{"formula": "La5RuGe3", "sg": "P63/mcm", "xc": "r2SCAN meta-GGA", "volume per atom [Å^3/atom]": 28.6}
{"formula": "Zn2HgTe3", "sg": "Imm2", "xc": "r²SCAN+rVV10", "volume per atom [Å^3/atom]": 30.1}
{"formula": "NiCoSi2", "sg": "P21/m", "xc": "r2SCAN meta-GGA", "volume per atom [Å^3/atom]": 11.7}
{"formula": "Th3Ca2Na2N6", "sg": "R-3m", "xc": "r²SCAN+rVV10", "volume per atom [Å^3/atom]": 16.3}
{"formula": "Ti2O", "sg": "Fd-3m", "xc": "r2SCAN meta-GGA", "volume per atom [Å^3/atom]": 12.2}
{"formula": "ReTeSe", "sg": "P-1", "xc": "r²SCAN+rVV10", "volume per atom [Å^3/atom]": 23.2}
{"formula": "MoK3O5", "sg": "P21/c", "xc": "r²SCAN+U", "volume per atom [Å^3/atom]": 18.9}
{"formula": "Co3CuGe4", "sg": "Pm", "xc": "GGA-PBEsol", "volume per atom [Å^3/atom]": 13.1}
{"formula": "InNi4Y", "sg": "F-43m", "xc": "r2SCAN meta-GGA", "volume per atom [Å^3/atom]": 14.2}
{"formula": "Ti16B16H", "sg": "Pmm2", "case": "spin-unpolarized", "xc": "r2SCAN meta-GGA", "volume per atom [Å^3/atom]": 10.3}
{"formula": "YScMg14", "sg": "Amm2", "xc": "r2SCAN meta-GGA", "volume per atom [Å^3/atom]": 23.3}
{"formula": "V4N5", "sg": "I4/m", "xc": "r2SCAN meta-GGA", "volume per atom [Å^3/atom]": 9.0}
{"formula": "Al2C3N6", "sg": "Imm2", "xc": "r2SCAN meta-GGA", "volume per atom [Å^3/atom]": 22.8}
{"formula": "AgCuNb", "sg": "Cmme", "xc": "r2SCAN meta-GGA", "volume per atom [Å^3/atom]": 15.7}
{"formula": "L12 Pt3V", "observed": "volume 14.49 Å³/atom (diffraction)", "xc": "r2SCAN meta-GGA", "volume per atom [Å^3/atom]": 14.8}
{"formula": "MoO2Cl2", "sg": "Fmm2", "xc": "r²SCAN+rVV10", "volume per atom [Å^3/atom]": 20.9}